Simulation summary

When SiH4 (I-43m) is calculated with optB88-vdW, the theoretical minimum direct band gap is 6.779 eV.
When CdMg2Se3 (C2/m) is calculated with HSE06, the theoretical minimum direct band gap is 1.696 eV.
We ran HSE06@PBE on CdZnS2 (P-4m2) (-1.6% biaxial strain in the (110) plane) and found that its theoretical minimum direct band gap is 2.489 eV.
When O6Pb2SnZr (Pm) ((001)-plane biaxial strain: +1.5%) is calculated with HSE06@PBE, the theoretical minimum direct band gap is 3.626 eV.
We ran HSE06 on CdAlSbSe (R3m) and found that its theoretical minimum direct band gap is 1.236 eV and its hole eff. mass (directional harmonic avg.) is 0.215 mₑ.
We ran SOGGA11-X on Cs2NaYbCl6 (Fm-3m) (-2.4% biaxial strain in the (001) plane) (remark: 4f levels left out) and found that its theoretical minimum direct band gap is 8.521 eV.
When H5K2Sc (P4/mmm) (with the lattice vectors of K2AlH5) is calculated with LDA, the theoretical minimum direct band gap is 1.383 eV.
We ran PBEsol+D3(BJ) on CsAu2As (Cmcm) and found that its theoretical minimum direct band gap is 0.987 eV.
We ran mBJ on Ba2Ge6MgN6O6 (R-3) and found that its theoretical minimum direct band gap is 4.337 eV.
When Rb4Te3Se (Pm) (+3% biaxial strain in the (001) plane) is calculated with WC, the theoretical minimum direct band gap is 1.026 eV.
When ordered GeSe0.25Te0.75 (Pm) (ε_[100] = -1.6%, uniaxial) is calculated with evGW0@r²SCAN, the theoretical minimum direct band gap is 0.434 eV.
We ran HSE06 on As2BaGeSr (P21) ((001)-plane biaxial strain: +1.5%) and found that its theoretical minimum direct band gap is 1.278 eV.
We ran GLLB-SC on ordered Al0.5Ga0.5Te (Cm) ((001)-plane biaxial strain: +3%) and found that its theoretical minimum direct band gap is 1.210 eV.
We ran r²SCANh on La2MoO6 (I-42m) and found that its theoretical minimum direct band gap is 4.840 eV and its median photon energy of the optical transitions is 9.138 eV. When it is measured, the band gap is 3.65 eV (powder, absorption edge from reflection spectrum).
When COSe (R3m) (with the lattice vectors of COS) is calculated with r²SCAN+D4, the theoretical minimum direct band gap is 4.204 eV.
When Al2Hf2O7 (C2/m) is calculated with PBEsol, the theoretical minimum direct band gap is 3.525 eV.